Computed values

MACE-MPA-0 (machine-learned potential) predicts that C1 N2 Ti3 Zr3 in P31m (1 + 1 superlattice) has a Debye temperature (elastic) of 426.2 K.

SevenNet-0 (machine-learned potential) predicts that Cu6InSn in P-3m1 (2 + 2 superlattice) has a formation energy of 0.00 eV atom⁻¹.

RPA@r2SCAN gives ordered Al0.5In0.5Se in P4/mmm (1 + 1 superlattice) a formation energy of -0.47 eV atom⁻¹.

r2SCAN meta-GGA gives Lu1 Y1 in P-3m1 (2 + 2 superlattice) a density of electronic states g(E) within roughly 0.4 eV on either side of the Fermi level of 1.554 states/eV per atom.

EAM (force field) gives ordered NiZr0.5Ti0.5 in C2/m (2 + 2 superlattice) (remark: doubtful: it relaxed to a cell whose proportions differ from the given one's by over 8%) a bulk modulus B_0 of 123 GPa.

WC predicts that S2 Se2 Sr1 Y2 in P2/m (1 + 1 superlattice) (remark: doubtful: it includes the strain energy of another functional's geometry) has a formation energy of -2.06 eV atom⁻¹.

WC predicts that Cu4 Ga1 In1 Mn1 Zn1 in P4/mmm (1 + 1 superlattice) has a density of electronic states g(E) within roughly 0.4 eV on either side of the Fermi level of 0.370 states/eV per atom, a spin polarization near E_F of -18.11 % and a highest spin moment of any atom of 3.243 Bohr magnetons.

HSE06 hybrid DFT predicts that Mo4C3 in R-3m has a volume of 11.2 Å³ per atom.

In the lab, MgTiO3 (R-3) shows a bulk modulus of 161 GPa (single crystal, high-pressure single-crystal X-ray diffraction). rigid-ion Morse (force field) predicts that lithium niobate-type MgTiO3 has a bulk modulus B_0 of 195 GPa.

HSE06 hybrid DFT predicts that Rh1 Ti2 in I4/mmm has a density of electronic states g(E) within roughly 0.4 eV on either side of the Fermi level of 0.363 states/eV per atom.

When LaI3 (orthorhombic, Cmcm) is measured, the formation enthalpy is -700 kJ/mol. r2SCAN meta-GGA gives LaI3 in P63/m a formation energy of -1.94 eV atom⁻¹.

HSE06 hybrid DFT gives Co6 Ni1 Pt1 in P4/mmm (2 + 2 superlattice) a magnetization M of 1.56 μ_B/atom.